Calculated properties

According to PET-OMAD-S (machine-learned potential), Cd4SSe3 (Pmn21) (at 6 GPa) has a V/N of 24.9 Å³/atom.
At the PET-OMat-S (machine-learned potential) level, CuCNSe (P6$_{3}$mc, hexagonal) shows a V/N of 20.2 Å³/atom.
At the optPBE-vdW level, Ba$_{2}$ZrSnO$_{6}$ (Fm$\bar{3}$m, cubic) shows a V/N of 14.9 Å³/atom.
At the PET-OMat-S (machine-learned potential) level, CdIn$_{4}$Sb$_{4}$S (R3m, rhombohedral) shows a V/N of 34.7 Å³/atom.
According to HSE, Ba$_{2}$InAl$_{3}$ (Cm, monoclinic) has a V/N of 28.4 Å³/atom.
According to optPBE-vdW, Ga$_{2}$Te$_{3}$ (I4$_{1}$md, tetragonal) has a V/N of 36.6 Å³/atom.
According to PBEsol+D3, RbKCaSnO4 (P2/m) (+1.5% biaxial strain in the (001) plane) has a V/N of 15.3 Å³/atom.
At the GGA-PBEsol level, Li3NbS3Te (R3m) shows a V/N of 28.6 Å³/atom.
At the GGA-PBEsol level, SrAlInSnO$_{6}$ (R3, rhombohedral) (+1% biaxial strain parallel to (11$\bar{2}$0)) shows a V/N of 14.6 Å³/atom.
According to HISS, Ti$_{3}$WCo$_{2}$ (P4/mmm, tetragonal) has a V/N of 13.8 Å³/atom.
According to WC, K$_{2}$PdF$_{3}$Cl (Amm2, orthorhombic) has a V/N of 19.8 Å³/atom.
According to GGA-PBEsol, Pb2SnSTe2 (Cm) has a V/N of 29.8 Å³/atom.
According to TM, WC-type ZrSe (P$\bar{6}$m2, hexagonal) has a V/N of 19.7 Å³/atom.
At the HSE level, NiAs-type NbS (P63/mmc) shows a V/N of 15.2 Å³/atom. In experiments on it, the volume is 15.42 Å³/atom (diffraction).
At the HSE level, Al1 Cu2 Sc1 Se4 (I4̄2m) (+0.5% biaxial strain in the (001) plane) shows a V/N of 23.3 Å³/atom.
At the SevenNet-l3i5 (machine-learned potential) level, TaHf2Mo3Al2 (C2) shows a V/N of 17.3 Å³/atom.
At the PET-OMAD-S (machine-learned potential) level, Ca$_{2}$SnTe$_{3}$ (Immm, orthorhombic) ([010] axis strained uniaxially by -1%) shows a V/N of 31.1 Å³/atom.
At the PET-OMat-S (machine-learned potential) level, NiAlPSe (R3m, rhombohedral) shows a V/N of 19.8 Å³/atom.
At the rVV10 level, β-As$_{2}$Te$_{3}$ (R$\bar{3}$m, rhombohedral) shows a V/N of 29.5 Å³/atom. In the lab, As2Te3 (C2/m) shows a volume of 28.25 Å³/atom (diffraction).
At the HSE level, LaPdCuZn (R3m, rhombohedral) (-3.6% biaxial strain parallel to (11$\bar{2}$0)) shows a V/N of 19.6 Å³/atom.
At the rSCAN level, TaIrSi (F$\bar{4}$3m, cubic) shows a V/N of 17.3 Å³/atom. When TaIrSi (Pnma) is measured, the volume is 14.64 Å³/atom (diffraction).
At the MS-PBEl level, PdS$_{2}$F (C222$_{1}$, orthorhombic) shows a V/N of 16.9 Å³/atom.
At the GGA-PBEsol level, Zr$_{3}$V$_{3}$Au$_{2}$ (R32, rhombohedral) shows a V/N of 17.1 Å³/atom.
According to rVV10, C$_{2}$HgN$_{2}$Se$_{2}$ (P2$_{1}$/c, monoclinic) has a V/N of 21.5 Å³/atom.
According to GGA-PBEsol, Rh$_{2}$CuAl$_{3}$ (P3m1, trigonal) has a V/N of 13.9 Å³/atom.
According to LDA, VCo (P2/m, monoclinic) has a V/N of 11.0 Å³/atom.
According to r²SCAN, InGaNAs (P3m1, trigonal) has a V/N of 19.0 Å³/atom.
At the LDA level, Nb$_{4}$Ir (I4/m, tetragonal) shows a V/N of 16.7 Å³/atom.
At the MACE-MPA-0 (machine-learned potential) level, Tl$_{2}$VF$_{6}$ (Fm$\bar{3}$m, cubic) shows a V/N of 19.2 Å³/atom.
According to HSE, LuAl$_{2}$Si$_{2}$ (P$\bar{3}$m1, trigonal) (-0.8% biaxial strain parallel to (0001)) has a V/N of 19.2 Å³/atom.
At the rigid-ion Morse (force field) level, Zr3GeO8 (I-42m) (-2% biaxial strain in the (110) plane) shows a V/N of 10.8 Å³/atom. Experimentally, unstrained Zr3GeO8 (I-42m) has a volume of 10.91 Å³/atom (diffraction).
According to r²SCAN+SOC, SrPd3Au2 (Cmmm) has a V/N of 19.6 Å³/atom.